DFT results

## In3Al3PAs5 in P3m1
LDA results
electron effective mass: 0.06 m_e

## RbTlBi2O4 in C2, -1% uniaxial strain along [100]
PBE+D3(BJ) results
hole mass (harmonic mean over directions): 2.058 m_e

## MoReS2Te2 in P-6m2, under an applied pressure of 3 GPa
rev-vdW-DF2 results
density of states within about 0.2 eV of the Fermi level: 0.343 states/eV per atom

## ZrMoSe4 in P-6m2, under an applied pressure of 6 GPa
LDA results
density of states at the Fermi level: 0.287 states/eV per atom

## CdMnS2 in C2/m, (001)-plane biaxial strain: +3%
PBEsol results
largest spin moment on one atom: 4.138 μB

## Ta2WMo2 in Fmmm, -1.5% biaxial strain in the (001) plane
PET-OMat-S (machine-learned potential) results
volume: 16.5 Å³/atom

## Rb3Na2Br5 in I4/mmm, on the lattice of K3Na2Br5
PBE results
mean distance to the nearest neighbour: 3.137 Å
mean distance from the Rb site to its 6 nearest neighbours: 3.279 Å

## 3C-SiC in F-43m
MACE-MPA-0+D3(BJ) (machine-learned potential) results
formation energy: -0.32 eV/atom
lab value: formation enthalpy -62.7 kJ/mol (3C, 298 K)

## ordered AlP0.5As0.25Sb0.25 in Pmm2, under an applied pressure of 6 GPa
PBE results
lowest optical phonon at the zone centre (negative if imaginary): 62.31 cm⁻¹

## CdSSe4 in Pmn21, ε_[100] = -1.6%, uniaxial
PBE+D3(BJ) results
remark: doubtful
electron effective mass: 0.85 m_e

## Os4CdB4Pb in Cmmm
PET-OMat-S (machine-learned potential) results
volume: 13.0 Å³/atom

## CdB2CGe in Pmn21
PET-OMat-S (machine-learned potential) results
volume: 14.2 Å³/atom

## GaAlNP in P3m1, ε_[11-20] = +1.2%, uniaxial
PBEsol results
energy relative to the unstrained cell: 0.891 meV/atom
uniaxial stress, positive in tension: 1.513 GPa

## Ta4C3 in R3m
PBE results
volume: 12.3 Å³/atom

## ZnBeSeTe in P3m1
PW91 results
remark: doubtful: it includes the strain energy of another functional's geometry
formation energy: -0.57 eV/atom

## SnBrI, sheet
r2SCAN results
remark: doubtful
electron affinity: 4.03 eV

## Na2FeO3 in Cmc21, (001)-plane biaxial strain: +0.5%
PW91 results
magnetic moment: 0.00 μB/atom

## Ta2N2PI in Pc
PET-OMAD-S (machine-learned potential) results
lowest optical phonon at the zone centre (negative if imaginary): -196.3 cm⁻¹

## Al2YLuO6 in Pm
PBE results
remark: doubtful
hole mass (harmonic mean over directions): 2.041 m_e

## CsCl-type MgPd in Pm-3m, +1% uniaxial strain along [001]
PET-MAD-S 1.6 (machine-learned potential) results
lowest optical phonon at the zone centre (negative if imaginary): 239.1 cm⁻¹

## Tm4Mn2FeC6 in C2/m
PBE results
lattice constant a: 7.494 Å
lattice constant b: 5.806 Å
lattice constant c: 8.374 Å
β of the conventional cell: 95.40 °

## Ti2CN in R-3m, +4.5% uniaxial strain along [1-100]
PBE results
lattice constant a: 3.130 Å
lattice constant c: 14.77 Å
density: 4.974 g/cm³
mean distance to the nearest neighbour: 2.146 Å
shortest distance from N to its first shell of neighbours: 2.146 Å
longest distance from N to its first shell of neighbours: 2.226 Å

## Cs2AuPI6 in P4/mmm
PBEsol results
remark: doubtful
density of states within about 0.2 eV of the Fermi level: 0.280 states/eV per atom

## NbPt3 in Pm-3m
r2SCAN results
bulk modulus: 269 GPa

## In2Sb2AlP5 in Cm, in the In2Ga2AlP5 lattice
PBEsol results
density of states within about 0.2 eV of the Fermi level: 0.412 states/eV per atom

## TiNbSe4 in Cmmm
PBE results
volume: 23.5 Å³/atom

## CsO3Cl in R3m, in the RbO3Cl lattice
PBEsol results
shear modulus (Hill average): 11.61 GPa
Young's modulus (Hill average): 30.43 GPa
elastic constant C11: 60.83 GPa
elastic constant C12: 30.10 GPa
elastic constant C13: 19.74 GPa

## LiBiMoO6 in Imma
r2SCAN results
volume: 15.8 Å³/atom

## In4AsN3 in P-43m, ε_[001] = +0.75%, uniaxial
GFN1-xTB (tight binding) results
volume: 19.5 Å³/atom

## LaIn3 in Pm-3m
PBEsol results
Poisson's ratio (Hill average): 0.264
longitudinal speed of sound in a polycrystal: 3.654 km/s
transverse speed of sound in a polycrystal: 2.070 km/s
elastic Debye temperature: 231.3 K
lab value: Debye temperature 168.5 K (calorimetric, from lattice specific heat above 20 K)

## In2Te5 in I4/m, +0.75% uniaxial strain along [001]
CHGNet 0.3.0 (machine-learned potential) results
volume: 37.0 Å³/atom
lab value: unstrained In2Te5 (C2/c): volume 35.19 Å³/atom (diffraction)

## NbMoSSe3 in P3m1
PBE+D3(BJ) results
volume: 19.7 Å³/atom